First-principles data

Formula & Symmetry & observed & Method & Result \\
\hline
Cd2Sb4SiBr8 & P3m1 & - & HSE06 & calculated least direct gap 1.42 eV \\
Si12B4C15 & I-43m & - & HSE06 & calculated least direct gap 0.89 eV; density 3.01 g/cm³; energy above competing phases 74 meV/atom \\
Nb2SrO6 & Pbcn & Nb2SrO6 (P21/c): band gap 4.18 eV (powder, UV-vis diffuse reflectance absorption edge); Nb2SrO6 (monoclinic, P21/c): density 5.11 g/cm³ (298 K) & HSE06 & calculated least direct gap 5.48 eV; density 5.07 g/cm³; energy above competing phases 10 meV/atom \\
Ag32O16N15S8Cl & P1 & - & r2SCANh & calculated least direct gap 1.76 eV; density 6.31 g/cm³ \\
TiP2O7NH3 & P3 & - & HSE06 & calculated least direct gap 4.90 eV \\
Al2GaInTe6 & P21 & - & HSE06 & calculated least direct gap 2.27 eV; calculated band gap with spin-orbit coupling 1.92 eV; density 4.42 g/cm³; energy above competing phases 6 meV/atom \\
Na2Ir3O8 & C2/m & - & r2SCAN & calculated least direct gap 0.15 eV \\
CoSr2Sb2 & I-42d & - & HSE06 & calculated least direct gap 1.46 eV; calculated band gap with spin-orbit coupling 1.21 eV \\
Ni3Sr4O10 & Pbca & - & HSE06 & calculated least direct gap 2.25 eV \\
BeAg2SiS4 & I-4 & - & r2SCAN & calculated least direct gap 2.85 eV \\
In6Sr2BaO12 & P-6 & - & HSE06 & calculated least direct gap 3.56 eV; calculated band gap with spin-orbit coupling 3.45 eV \\
Al2CoO4 & Pnma & Al2CoO4 (Fd-3m): band gap 3.9 eV (powder, nanostructure, diffuse reflectance) & r2SCAN+U+rVV10 & calculated least direct gap 3.47 eV \\